{"compound": "alpha-GeTe", "space_group": "No. 160", "system": "-0.8% biaxial strain in the (11-20) plane", "method": "PET-OMat-S (machine-learned potential)", "V/N [Å^3/atom]": 28, "experiment": "unstrained GeTe (Fm-3m): volume = 27.27 Å³/atom (diffraction)"}